DFT results

r2SCAN+U+rVV10 gives YFeO6As (P21/m) a density of 4.95 g/cm³ and an energy above competing phases of 239 meV/atom.
r2SCAN+U gives Cu2SiO4 (R-3) a theoretical band gap of 1.90 eV.
r2SCAN meta-GGA predicts that Al2CeLaO6 (I-42m) (remark: the magnetic order is undecided) has a largest atomic moment of 0.95 μB, a magnetisation of 0.11 T and a lead of parallel spins over the best other order of 0.0 meV per magnetic atom.
r2SCAN+U gives MoSbO4 (P-421m) a lead of the best altermagnetic order over the best other of -2.0 meV per magnetic atom.
r2SCAN+rVV10 predicts that LuVBi2 (P3m1) has a density of 9.96 g/cm³, an energy above competing phases of 38 meV/atom, a cohesive energy of 4.10 eV/atom and a states at Fermi level of 0.36 per eV per atom.
r2SCAN meta-GGA predicts that Mg2SiO4 (Cmmm) has an energy of formation of -2.93 eV per atom. Experimentally, Mg2SiO4 (orthorhombic, Pnma) has a formation enthalpy of -2172 kJ/mol (298 K).
r2SCAN meta-GGA predicts that Fe2CoPt (P4/mmm) has a volume of 12.7 Å³ per atom.
r2SCAN meta-GGA predicts that OsAu2O6 (P-1) (treated as non-magnetic) has a volume of 15.7 Å³ per atom.
r2SCAN+U predicts that Mn2LaNaO6 (Pmma) has a volume of 10.7 Å³ per atom.
r2SCAN meta-GGA predicts that B6As (Pmna) has a bulk modulus of 162 GPa. In experiments on B6As (R-3m), the bulk modulus is 150 GPa (powder, 300 K, synchrotron X-ray diffraction in a diamond anvil cell).
r2SCAN, quasi-harmonic to first order gives SnLu6Sr6Rb8Te7O42 (R-3) a mean linear thermal expansion at 300 K by r2SCAN of 8.2 10⁻⁶/K, a mean linear thermal expansion from 300 to 1000 K by r2SCAN of 9.5 10⁻⁶/K, a mean Grüneisen parameter at 300 K by r2SCAN of 1.43 and a thermal pressure coefficient at 300 K by r2SCAN of 3.46 MPa/K.
r2SCAN meta-GGA predicts that a (11-20)-oriented Ga3Pd4Y surface (P63/mmc) has a work function of 4.27 eV.